* As3 Cd3 Pb1 Sb3 Sn2 [Cm, #8]: GGA-PBEsol atomic volume 31 Å³ per atom
* As2 Sc3 [Pnma, #62]: r²SCAN atomic volume 20 Å³ per atom; vs measured: volume 20.49 Å³/atom (diffraction)
* Nb6Fe2CuNi [Fmm2]: r²SCAN atomic volume 16 Å³ per atom
* Te2As2S [C2/m]: DFT-LDA atomic volume 24 Å³ per atom
* Mn1 Ru1 Sn1 Ti1 [F-43m, #216]: MACE-MPA-0 (machine-learned potential) atomic volume 15 Å³ per atom
* Cu2 Ge1 Se2 Te1 [Cmc21, #36]: GGA-PBEsol atomic volume 23 Å³ per atom
* Sb2Te3 (antimony telluride) [Fdd2, #43]: MS-B86bl (remark: doubtful: it relaxed to a cell whose proportions differ from the given one's by over 8%) atomic volume 36 Å³ per atom; vs measured: Sb2Te3 (R-3m): volume 31.97 Å³/atom (302 K, diffraction)
* Cd1 Fr1 I3 [C2/m, #12]: r2SCAN+D3(BJ)-ATM atomic volume 48 Å³ per atom
* As1 Ba1 Bi1 Pd2 [Fmmm, #69]: PET-OMat-S (machine-learned potential) atomic volume 25 Å³ per atom
* As3 Bi2 La6 Sb1 [C2, #5]: PET-OMAD-S (machine-learned potential) atomic volume 32 Å³ per atom
* Pb1 Rh1 Sc3 Si1 Y3 [P-6, #174]: r²SCAN atomic volume 24 Å³ per atom
* Ba8 Ge3 P8 Sn1 [P1, #1]: PET-MAD-S 1.6 (machine-learned potential) atomic volume 30 Å³ per atom
* Br6 Mg2 Mn1 [P-31m, #162]: r2SCAN+rVV10 atomic volume 26 Å³ per atom
* Bi1 Sc2 Te1 [C2/m, #12]: GGA-PBEsol atomic volume 25 Å³ per atom
* Ga3 N1 P1 Sb1 [Cm, #8]: r²SCAN atomic volume 19 Å³ per atom
* Ga10 Pd1 Sr2 [I4/mmm, #139]: PET-OMAD-S (machine-learned potential) atomic volume 20 Å³ per atom
* ZnGeS3 [R-3]: rev-vdW-DF2 atomic volume 19 Å³ per atom
* Ag2 Ca3 Zn1 [P4/mmm, #123]: GGA-PBEsol atomic volume 24 Å³ per atom
* Al1 Co2 Cr1 Y2 [C2/m, #12]: GGA-PBEsol atomic volume 16 Å³ per atom
* MgHgCu8P4 [C2/m]: GGA-PBEsol atomic volume 14 Å³ per atom
* ordered Mg0.75Zn0.25O [Cm, #8]: r²SCAN atomic volume 12 Å³ per atom
* Na3Bi (sodium bismuthide) [P-3c1, #165]: r²SCAN atomic volume 31 Å³ per atom
* B1 Fe1 Sc2 Zn1 [C2/m, #12]: SevenNet-l3i5 (machine-learned potential) atomic volume 16 Å³ per atom
* Co2 Fe1 Rh6 Ti3 [C2/m, #12]: GGA-PBEsol (remark: not the ground state) atomic volume 13 Å³ per atom